DFT results

Compound & Symmetry & Case & observed & Theory & Remark & Result \\
\hline
GaAl2As2Sb & P3m1 & - & - & LDA & - & lattice constant a 4.098 Å; lattice constant c 10.08 Å; density 4.479 g/cm³; mean distance to the nearest neighbour 2.472 Å \\
HfZrVGeO8 & I-4 & - & - & MACE-MPA-0 (machine-learned potential) & - & elastic constant C11 312.7 GPa; elastic constant C12 186.7 GPa; elastic constant C13 116.3 GPa; elastic constant C33 293.3 GPa; elastic constant C44 26.56 GPa \\
Co7Zn5B3 & Pmma & - & - & PBE & - & largest spin moment on one atom 0.000 μB \\
RuCoIr2Si8 & P2/m & under uniaxial strain of -3% in the [010] direction & - & vdW-DF-cx & - & calculated band gap 0.00 eV \\
Zr2InC MAX phase & - & under uniaxial strain of -3% in the [0001] direction & - & r²SCAN & - & volume 18.1 Å³/atom \\
In4NPAs2 & R3m & - & - & PBE & - & energy of formation 0.00 eV/atom \\
Li8GeO6 & P63cm & - & volume = 9.37 Å³/atom (diffraction) & PBEsol & - & volume 9.3 Å³/atom \\
Pd2Fe3 & R-3m & - & - & EAM (force field) & without LO-TO splitting & top optical phonon 249 cm-1 \\
Sr2ZrGeO6 & Amm2 & - & - & PBEsol & - & hole mass (harmonic mean over directions) 1.457 m_e \\
IrP3 & Im-3 & using the IrAs3 cell parameters & - & PET-OMat-S (machine-learned potential) & - & bulk modulus 67 GPa \\
Mg3As2 & Pn-3m & - & volume = 22.70 Å³/atom (diffraction) & PBEsol & - & volume 23.4 Å³/atom \\
Al3As2Sb & Cm & - & - & GW (G₀W₀@PBE) & - & calculated band gap 1.67 eV \\
Zn2SSe & P3m1 & at 1 GPa & - & PET-OMat-S+D3(BJ) (machine-learned potential) & - & lowest optical phonon at the zone centre (negative if imaginary) 42.65 cm⁻¹ \\
MgGeO3 & Cm & - & MgGeO3 (phase not stated): formation enthalpy = -1208.3 kJ/mol (298 K) & SevenNet-0 (machine-learned potential) & - & energy of formation -1.97 eV/atom \\
ZrPbS4 & P3m1 & - & - & LDA & doubtful: the gap is so narrow that the bands may be inverted & mean electron mass 0.59 m_e \\
Mg4CePtAg2 & R-3m & - & - & PBEsol & - & lattice constant a 4.645 Å; lattice constant c 26.26 Å; density 6.582 g/cm³; mean distance to the nearest neighbour 2.732 Å; shortest distance from Pt to its first shell of neighbours 2.552 Å; longest distance from Pt to its first shell of neighbours 2.787 Å \\
Co3GeSi2 & Cmmm & under biaxial strain of +2% in the (010) plane & - & PBEsol & - & net moment 0.29 μB/atom \\
Zn2SnGeO6 & R3 & - & - & PBE & - & hole mass (harmonic mean over directions) 2.396 m_e \\
Rb2MnSe2 & Ibam & - & volume = 33.13 Å³/atom (diffraction) & PBE & - & volume 34.1 Å³/atom \\
La2SSe2 & P-6m2 & - & - & PET-OMat-S+D3(BJ) (machine-learned potential) & - & shear modulus (Hill average) 11.21 GPa; Young's modulus (Hill average) 31.30 GPa; elastic constant C11 76.31 GPa; elastic constant C12 66.51 GPa; elastic constant C13 11.91 GPa; elastic constant C33 118.9 GPa \\
PbZnSe2 & P3m1 & - & - & r²SCAN & - & calculated smallest direct gap 1.667 eV \\
SnSSe & - & 2D sheet, both in-plane lattice constants changed by +0.8% & - & PBEsol & - & mean electron mass 0.33 m_e \\
SbVBr8 & P2 & under biaxial strain of -4.5% in the (010) plane & - & LDA & - & energy relative to the unstrained cell 12.84 meV/atom; mean in-plane stress, positive in tension -1.775 GPa \\
Ga3AlP4 & P3m1 & - & - & PBEsol & without LO-TO splitting & top optical phonon 443 cm-1 \\
NbMo2CN2 & P3m1 & - & - & PBEsol & - & density of states within about 0.2 eV of the Fermi level 0.330 states/eV per atom \\
AuSbS2 & P3m1 & at 2 GPa & - & PBEsol & - & volume 24.3 Å³/atom \\
WSSe & P-6m2 & - & - & PBE+D3(BJ) & - & lowest optical phonon at the zone centre (negative if imaginary) 28.85 cm⁻¹ \\
LaY4P5 & R-3m & - & - & SevenNet-0 (machine-learned potential) & - & elastic constant C44 53.01 GPa \\
TaNbO5 & Pm & under uniaxial strain of +1% in the [001] direction & - & LDA & doubtful & mean electron mass 0.67 m_e \\
SrCaC2O6 & Pmc21 & +0.75% biaxial strain in the (001) plane & - & r²SCAN & doubtful & hole mass (harmonic mean over directions) 3.904 m_e \\
DyCrSn & Pnma & - & - & PBE & - & lattice constant a 7.350 Å; lattice constant b 4.636 Å; lattice constant c 8.144 Å \\
MgCuO2 & P4mm & - & - & PBE+D3(BJ) & - & density 4.964 g/cm³; mean distance to the nearest neighbour 1.995 Å; lattice constant a 3.756 Å; lattice constant c 2.842 Å; mean distance from the Cu site to its 4 nearest neighbours 1.878 Å \\